DFT results

Crystal  Space group  Case  Theory  Result  expt.
Bi7O5F11  C2, No. 5  -  SCAN  volume per atom 14.8 Å³/atom  volume 14.85 Å³/atom (293 K, diffraction)
NaYbS2  R-3m, No. 166  -  r²SCAN+D3  volume per atom 21.5 Å³/atom  volume 22.07 Å³/atom (diffraction)
corundum-type Mg4Ta2O9  P-3c1, No. 165  -  PBE0  volume per atom 10.8 Å³/atom  volume 10.82 Å³/atom (diffraction)
cerussite (lead carbonate)  -  -  revTPSS  calculated minimum direct band gap 3.55 eV  band gap 4.4 eV
TlTaS3  Pnma  -  PBE+D3  volume per atom 22.6 Å³/atom  volume 22.97 Å³/atom (diffraction)
rock-salt lithium hydride  -  r²SCAN-relaxed geometry  evGW0  calculated band-gap energy 5.76 eV  -
Ce2O3  P-3m1  -  r²SCAN+D3  spin contribution to the Ce magnetic moment 0.90 Bohr magnetons  -
D022 niobium trialuminide  -  -  PBEsol  volume per atom 15.7 Å³/atom  -